Calculated properties

ordered LiHf₀.₅Zr₀.₅CoSi (P-4m2, #115) by DFT (r2SCAN) -> atomic volume 13 Å³ per atom
Ca3TeSe2 (Pmmn) by hybrid DFT (HSE06) -> calculated band gap 2.3 eV
Ti₅Nb₄Pt₆B₁₈ (R-3m, #166), (0001) facet by RPBE -> O adsorption energy (RPBE) 1.26 eV
LaMgBePN₄ (P1, #1) by hybrid DFT (HSE06) -> calculated band gap including spin-orbit coupling 3.72 eV, energy above the lowest-energy combination of other phases 33 meV per atom
Rb₃Ta₃W₁₃S₃₂ (P-6, #174) by r2SCAN+rVV10 -> atomic volume 24 Å³ per atom
Mg2WPt9 (P4/mmm) by DFT (r2SCAN) -> atomic volume 15 Å³ per atom
Li7SrCo10Al12 (P4/nmm) by DFT (r2SCAN) (remark: with most of the surface rearranged) -> equilibrium crystal shape (ECS) elongation 1, equilibrium crystal shape (ECS) flatness 4.14, percentage of total facet area from the dominant form in the equilibrium morphology 67 %, average surface energy of the equilibrium crystal shape 0.69 J/m², E_f of a 5 nm nanoparticle -0.241 eV/atom
Mn₄CoAs₄ (I4/m, #87) by DFT (r2SCAN) -> formation energy -0.4 eV/atom
fcc Fe, (311) facet by DFT (r2SCAN) -> E_vac − EF 4.2 eV; vs experiment: Fe (γ, Fm-3m): work function 4.68 eV (flagged relatively uncertain, photoemission)
CrPt₄Ga₂ (P-1, #2), (010) facet by DFT (r2SCAN) (remark: on (010), O next to Ga, H to Pt) -> ΔE‡_diss(H₂O*, r²SCAN) 0.59 eV, r2SCAN H₂O(g) dissociative chemisorption barrier 0.03 eV, DFT-r2SCAN energy of side-by-side H₂O dissociation products -0.65 eV, energy of the H₂O dissociation transition state with the r2SCAN functional 0.03 eV
AgZnTe₂ (I-42d, #122) by DFT (r2SCAN) -> G-modulus 6 GPa, Young modulus 18 GPa
Th₂O₂S (P-3m1, #164) by DFT (r2SCAN) -> atomic volume 18 Å³ per atom
Ti3CuC2 (P63/mmc), (0001) surface by DFT (r2SCAN) -> surface formation energy 1.4 J/m²
Li₂Ag₄Ca₃Mg₃F₁₈ (P4/mbm, #127) by r2SCAN+rVV10 -> bulk modulus B0 84 GPa
Pt₂Ge (P6₃/mmc, #194), (11-21) facet by DFT (r2SCAN) -> surface formation energy 1.2 J/m²
FeNiPt₂ (P4/mmm, #123) by DFT (r2SCAN) -> largest atomic magnetic moment 3.48 Bohr magnetons, magnetization 1.11 T, magnitude of the spin polarization at the Fermi level 52 %
ScGaTe₂Se (Pnma, #62) by DFT (r2SCAN) -> bulk modulus B0 32 GPa
Rb₂Co₃Ni₆In₆Sn₅ (R-3m, #166) by r2SCAN+rVV10 (remark: the magnetic order is undecided) -> net magnetic moment μ 0.2 μB/atom
SbTe₅ (C2, #5) by r2SCAN+D4 -> calculated smallest direct gap 0.48 eV
ordered Ta₀.₂₅Nb₀.₇₅N (P-6, #174), (12-30) facet by DFT (r2SCAN) -> surface formation energy 3.0 J/m²
Zn4B6O12Se (I-43m) by hybrid DFT (HSE06) -> calculated smallest direct gap 6.20 eV, calculated band gap including spin-orbit coupling 6.14 eV; vs experiment: band gap 4.42 eV (optical)
ScVO₃ (Pnma, #62) by hybrid DFT (HSE06) -> formation energy -3.2 eV/atom
AgCuCdGeSe₄ (I-4, #82) by the study of doping limits (r2SCAN+rVV10, against HSE06's band edges) -> upper limit of the Fermi level under n-type doping, measured down from the CBM 0.15 eV, EF − EV at the p-type doping limit 0.33 eV
Hf₂Ta₆C₆N₃ (C2/m, #12) by DFT (r2SCAN) -> atomic volume 12 Å³ per atom